DFT results

- MgHg3STe3 in Pmm2: LDA average DOS within approximately ±0.2 eV of the Fermi level 0.022 states/eV per atom
- BaSr3Hf4O12 in Amm2: optB86b-vdW effective mass of electrons 0.58 m_e
- FeCo3Pd3 in Imm2: EAM (force field) lowest ω_opt(Γ) (< 0 if imaginary) 55.77 1/cm
- Sc3InO6 in R3: SevenNet-l3i5 (machine-learned potential) C44 72.25 GPa, isotropic Poisson ratio (VRH) 0.316, longitudinal acoustic velocity (polycrystalline average) 7.470 km/s, transverse acoustic velocity vT in polycrystalline form 3.874 km/s, elastic Debye temperature θD 559.2 K
- C6F8O4 in P-1, at 3 GPa: HSE06+D3 calculated electronic band gap 4.39 eV
- SiBr4 in C2/c: HSE06+D3 cell volume per atom 37.8 Å³ per atom; vs measured: SiBr4 (P21/c): volume = 33.91 Å³/atom (147 K, diffraction)
- PbGe3O8 in C2/m, +0.8% uniaxial strain along [010]: PET-OMat-S+D3(BJ) (machine-learned potential) cell volume per atom 10.7 Å³ per atom
- Cu6Hf2TaAs6 in P-31m, +3% (11-20) biaxial strain: PBEsol cell volume per atom 16.9 Å³ per atom
- Ru3Ni2Cu in P3m1: r2SCAN average DOS within approximately ±0.2 eV of the Fermi level 1.000 states/eV per atom
- MgAg3 in Pmmn: WC calculated electronic band gap 0.00 eV
- CrMn2Pt in Fm-3m: PBEsol+DMFT largest local d moment surviving at long times in the paramagnet 4.245 μ_B, largest instantaneous d-shell magnetic moment 4.350 μ_B
- CrN in I4/mmm: HSE06 magnetic moment 0.00 μB per atom
- ScHfNO2 in I212121, -1% (001) biaxial strain: r2SCAN calculated smallest direct gap 3.282 eV
- Cs2ThCl6 in Fm-3m: r2SCAN calculated electronic band gap 5.35 eV
- IrPt4Al5 in P4/mmm: BLYP cell volume per atom 15.3 Å³ per atom
- Nb5Ir7 in Pmm2: r2SCAN maximum first-shell Ir–neighbour separation r_max 2.921 Å